Calculated properties

BaScIrO6 (space group P312); MACE-MPA-0 (machine-learned potential); arithmetic mean of the Voigt and Reuss shear moduli: 24.77 GPa; isotropic Young's modulus in the Voigt–Reuss–Hill (VRH) scheme: 66.69 GPa; elastic stiffness c11: 134.4 GPa; elastic stiffness c12: 81.71 GPa; elastic stiffness c13: 47.34 GPa; elastic stiffness c33: 76.76 GPa
Li8SnSiO8 (space group Amm2); PBEsol; theoretical bandgap: 3.33 eV
TiTaRe3 (space group Fmm2), pressure: 10 GPa; r²SCAN; maximum first-shell bond length around tantalum: 2.717 Å; relative volume change: -3.156 %
YAl6BN8 (space group P3m1); PBEsol; theoretical bandgap: 2.64 eV
Li3GaN2 (space group Ia-3), -2% biaxial strain in the (110) plane; PET-OMat-S (machine-learned potential); atomic volume: 9.1 Å³ per atom; vs expt.: unstrained Li3GaN2 (Ia-3): volume 9.20 Å³/atom (diffraction)
Zr8FeCoZn2 (space group I4/mmm); LDA (remark: doubtful: it includes the strain energy of another functional's geometry); heat of formation: -0.20 eV per atom
HfZr2Se6 (space group P-31c), +2% biaxial strain in the (0001) plane, other dimensions held; PET-MAD-S 1.6+D3(BJ) (machine-learned potential); strain energy per atom: 8.409 meV atom⁻¹; mean in-plane stress σ∥ (positive = tensile): 2.591 GPa
CaHgAs (space group C2/m); SevenNet-l3i5+D3(BJ) (machine-learned potential); heat of formation: -0.67 eV per atom
MnFe3Si4 (space group R3), +1.6% biaxial strain in the (0001) plane, other dimensions held; PBEsol (remark: doubtful); strain energy per atom: 9.350 meV atom⁻¹
PtNi7 (space group P-6m2), [11-20] axis strained uniaxially by +1.5%; PBEsol; magnetization M: 0.60 Bohr magnetons per atom
MnAu9Cu2 (space group P4/mmm); LDA; DOS within ~0.4 eV of EF: 0.388 states/eV per atom; spin polarization near EF: -31.47 %; largest atomic spin magnetic moment: 3.845 μ_B
chalcostibite CuSbS2 (space group Pnma), -1.2% uniaxial strain along [010]; HSE06; theoretical min. direct gap: 1.826 eV; strain energy per atom: 0.851 meV atom⁻¹; uniaxial stress σ (positive in tension): -0.983 GPa; vs expt.: unstrained CuSbS2 (orthorhombic chalcostibite, Pnma): smallest direct gap 1.41 eV (powder, UV-VIS-NIR diffuse reflectance)
W2Mo3 (space group C2/m), on the lattice of Nb2Mo3; r²SCAN; DOS within ~0.2 eV of EF: 0.496 states/eV per atom
PdGeS2Se (space group C2/m), (010)-plane biaxial strain: -0.75%; rev-vdW-DF2; orientationally averaged effective hole mass (harmonic average): 1.301 m0; strain energy per atom: 0.453 meV atom⁻¹; mean in-plane stress σ∥ (positive = tensile): -0.328 GPa
Sc2MnIr3 (space group P-3m1); PET-OMat-S (machine-learned potential); elastic stiffness c44: 70.68 GPa; ν_VRH: 0.296; isotropic aggregate VP: 4.662 km s⁻¹; isotropic aggregate VS: 2.510 km s⁻¹; θD from elastic constants: 331.7 K
SnTiH6 (space group Fm-3m); PBEsol; atomic volume: 13.1 Å³ per atom
Bi2FeAlO6 (space group P4/mmm); SevenNet-0 (machine-learned potential); atomic volume: 11.6 Å³ per atom
NpRu2Si2 (space group I4/mmm); PBEsol; heat of formation: -0.51 eV per atom
Sc2S3 (space group Fddd), at 1 GPa; DD-r2SCANH; theoretical min. direct gap: 2.213 eV; vs expt.: Sc2S3 (Fddd) at ambient pressure: band gap 2.8 eV
Sc4FeIr (space group P4/mmm); r²SCAN; reflectivity R(λ = 589 nm): 48.67 %; index of refraction n for 589 nm light: 2.793; optical constant k at λ = 589 nm: 2.716; index of refraction n for 193 nm light: 1.050; optical constant k at λ = 193 nm: 2.291
Ac2HfN2Se2 (space group I4/mmm); HSE06; onset energy of strong light absorption (abs. coeff. 10/μm): 3.467 eV; reflectivity R(λ = 589 nm): 23.71 %; index of refraction n for 589 nm light: 2.898; optical constant k at λ = 589 nm: 0.013; index of refraction n for 193 nm light: 2.800; optical constant k at λ = 193 nm: 1.806
Ta3Ni2 (space group I4/mmm); r²SCAN; atomic volume: 15.1 Å³ per atom
MnCdGe2As4 (space group I-4); LDA; theoretical bandgap: 0.00 eV
CaPdO3 (space group P63/mmc); r²SCAN; atomic volume: 12.6 Å³ per atom
SrP (space group P63/mmc), starting model isostructural with NiAs; HSE06 (remark: doubtful: it includes the strain energy of another functional's geometry); heat of formation: -0.56 eV per atom
Ga6PAs5 (space group C2), [100] axis strained uniaxially by +3%; SevenNet-0 (machine-learned potential); strain energy per atom: 4.463 meV atom⁻¹; uniaxial stress σ (positive in tension): 2.076 GPa
HfZrB (space group P2/m); r²SCAN; atomic volume: 16.6 Å³ per atom
Pb5Zn2Se2Te5 (space group R3m); r²SCAN; theoretical min. direct gap: 0.902 eV
TiRu2MoN4 (space group P3m1); r²SCAN; atomic volume: 10.1 Å³ per atom
PuSn (space group Fm-3m); PBEsol (remark: not the ground state); largest atomic spin magnetic moment: 5.032 μ_B
tetragonal barium zirconium sulfide; HSE06; atomic volume: 24.8 Å³ per atom
Ag2CdSiS3Te (space group Cm), (001)-plane biaxial strain: +2.4%; HLE17; effective mass of electrons: 0.23 m0